r2SCAN meta-GGA gives NaGaSbH in P63mc an effective mass of electrons of 0.31 mₑ.

HSE06+D3 predicts that C34H16 in P21/c (biaxial ε_∥ = -1.5%, (001) plane) has an effective mass of electrons of 1.21 mₑ.

r2SCAN meta-GGA gives In6WO12 in R-3 (shear strain of +1.8% between the [1-100] and [0001] directions) an effective mass of electrons of 0.27 mₑ.

r2SCAN meta-GGA predicts that Y2ScGaN4 in Cmmm has an effective mass of electrons of 0.30 mₑ.

vdW-DF-cx predicts that 3R-molybdenum diselenide in R3m (under uniaxial strain of +1% in the [0001] direction) has an effective mass of electrons of 0.62 mₑ. Experimentally, MoSe2 (1H monolayer, P63/mmc) has an electron mass of 0.8 m_e (monolayer, temperature dependence of Shubnikov-de Haas oscillation amplitude).

DFT (PBEsol) gives Sn2TiO4 in P42/mbc (+4.5% biaxial strain in the (001) plane) an effective mass of electrons of 0.98 mₑ.

mTASK predicts that MgGaSiN3 in Cc (+2% biaxial strain in the (001) plane) has an effective mass of electrons of 0.32 mₑ.

HSE06 hybrid DFT gives LiCd2ScTe4 in I-42m an effective mass of electrons of 0.44 mₑ.

DFT-LDA gives C10H5ClF2P2OS in P-1 an effective mass of electrons of 4.65 mₑ.

rev-vdW-DF2 gives C2Cl4N3P in Cmcm (biaxial ε_∥ = +0.5%, (001) plane) an effective mass of electrons of 4.88 mₑ.

DFT (PBEsol) gives KAlTe2 in P42/m (biaxial ε_∥ = -1.5%, (001) plane) an effective mass of electrons of 0.69 mₑ.

MVS predicts that BeCdHgSe3 in P3m1 has an effective mass of electrons of 0.16 mₑ.